Calculated properties

Formula	Symmetry	System	Theory	Result	observed
trigonal Cr2PtSe2Te4	P3m1	+3% biaxial strain in the (0001) plane	rev-vdW-DF2	lattice constant a 3.963 angstrom; unit cell dimension c 16.14 angstrom; ρ 7.317 g/cm3; avg. NN distance r_NN 2.647 angstrom; minimum first-shell coordination distance d_min of Te 2.689 angstrom; maximum distance from Te to its first-shell neighbors 2.745 angstrom	-
orthorhombic CsRbVF7	Pmmn	-	PBE+U	lattice constant a 5.938 angstrom; unit-cell parameter b 6.113 angstrom; unit cell dimension c 10.80 angstrom	-
monoclinic TaWSe4	C2/m	+3% biaxial strain in the (100) plane	PBE+D3(BJ)	lattice constant a 25.75 angstrom; unit-cell parameter b 3.455 angstrom; unit cell dimension c 5.986 angstrom; ρ 8.727 g/cm3; avg. NN distance r_NN 2.571 angstrom; minimum first-shell coordination distance d_min of W 2.564 angstrom	unstrained W0.50Ta0.50Se2 (alloy, CdCl2 type, R-3m): density 8.999 g/cm³ (powder, X-ray density)
antifluorite Rb2Se	Fm-3m	at 1 GPa	r2SCAN	lattice constant a 7.900 angstrom; ρ 3.367 g/cm3; avg. NN distance r_NN 3.421 angstrom; minimum first-shell coordination distance d_min of Rb 3.421 angstrom; maximum distance from Rb to its first-shell neighbors 3.421 angstrom; volume strain ε_V -5.570 %	Rb2Se (Fm-3m) at ambient pressure: a = 8.01 Å (quoted from the D'Ans-Lax handbook); Rb2Se (cubic, Fm-3m) at ambient pressure: density 3.22 g/cm³ (298 K)
TaMoTe4	-	freestanding sheet	PBE	lattice constant a 3.616 angstrom; unit-cell parameter b 6.256 angstrom; avg. NN distance r_NN 2.761 angstrom; vertical distance between the top and bottom atoms 3.786 angstrom; minimum first-shell coordination distance d_min of Te 2.748 angstrom; maximum distance from Te to its first-shell neighbors 2.819 angstrom	-
Cs2AgInBr3Cl3	Fmm2	-	PBEsol	lattice constant a 10.43 angstrom; unit-cell parameter b 10.87 angstrom; unit cell dimension c 10.68 angstrom; ρ 4.580 g/cm3; avg. NN distance r_NN 2.831 angstrom	-
RhSi	P21/c	-1% biaxial strain in the (100) plane	PBE	lattice constant a 4.654 angstrom; unit-cell parameter b 4.561 angstrom; unit cell dimension c 5.580 angstrom; ρ 8.099 g/cm3; avg. NN distance r_NN 2.408 angstrom; minimum first-shell coordination distance d_min of Si 2.408 angstrom	RhSi (P21/c): a = 4.588, b = 4.568, c = 5.535 Å (on the paper's own axes); unstrained RhSi (B20, P213): density 8.3 g/cm³
orthorhombic CoPd3Ni2	Amm2	+3% biaxial strain in the (001) plane	PBEsol	lattice constant a 4.426 angstrom; unit-cell parameter b 2.723 angstrom; unit cell dimension c 13.10 angstrom; ρ 10.43 g/cm3; avg. NN distance r_NN 2.512 angstrom; minimum first-shell coordination distance d_min of Pd 2.503 angstrom	-
ZrTiN2	P4/mmm	-1.2% biaxial strain in the (001) plane	PBE	lattice constant a 3.113 angstrom; unit cell dimension c 4.461 angstrom; ρ 6.419 g/cm3; avg. NN distance r_NN 2.201 angstrom; minimum first-shell coordination distance d_min of Ti 2.201 angstrom; maximum distance from Ti to its first-shell neighbors 2.231 angstrom	-
orthorhombic ordered CeSi0.5Ge0.5	Pmn21	-	LDA	lattice constant a 3.863 angstrom; unit-cell parameter b 8.155 angstrom; unit cell dimension c 5.682 angstrom; ρ 7.068 g/cm3; avg. NN distance r_NN 2.751 angstrom	-
Co2PdNi3	P3m1	-1.5% biaxial strain in the (0001) plane	PBEsol	lattice constant a 2.487 angstrom; unit cell dimension c 12.32 angstrom; ρ 10.07 g/cm3; avg. NN distance r_NN 2.438 angstrom; minimum first-shell coordination distance d_min of Pd 2.487 angstrom; maximum distance from Pd to its first-shell neighbors 2.643 angstrom	-
rock salt HfN	-	+3.6% biaxial strain in the (111) plane	PBEsol	lattice constant a 4.572 angstrom; ρ 13.42 g/cm3; avg. NN distance r_NN 2.286 angstrom; minimum first-shell coordination distance d_min of N 2.286 angstrom; maximum distance from N to its first-shell neighbors 2.286 angstrom; ε_⊥ (normal to the (111) plane) -3.045 %	unstrained HfN (Fm-3m): density 14 g/cm³; unstrained HfN (rock-salt, Fm-3m): a = 4.525 Å
monoclinic InGa5N4As2	Cm	+3% uniaxial strain along [010]	PBEsol	lattice constant a 12.92 angstrom; unit-cell parameter b 3.602 angstrom; unit cell dimension c 8.287 angstrom; ρ 5.998 g/cm3; avg. NN distance r_NN 2.061 angstrom; minimum first-shell coordination distance d_min of Ga 1.932 angstrom	-
Al2B4N3P3	P3m1	-	rev-vdW-DF2	lattice constant a 2.944 angstrom; unit cell dimension c 19.34 angstrom; ρ 2.655 g/cm3; avg. NN distance r_NN 1.836 angstrom	-
tetragonal MgSr2TeO6	P4/mmm	at 6 GPa	r2SCAN	lattice constant a 3.911 angstrom; unit cell dimension c 8.071 angstrom; ρ 5.692 g/cm3; avg. NN distance r_NN 2.034 angstrom; minimum first-shell coordination distance d_min of Mg 1.955 angstrom; maximum distance from Mg to its first-shell neighbors 1.955 angstrom	-
hexagonal LiAuSn	P63/mmc	-	PBE	lattice constant a 4.743 angstrom; unit cell dimension c 6.143 angstrom; ρ 8.952 g/cm3; avg. NN distance r_NN 2.850 angstrom	a = 4.671, c = 6.037 Å (X-ray diffraction)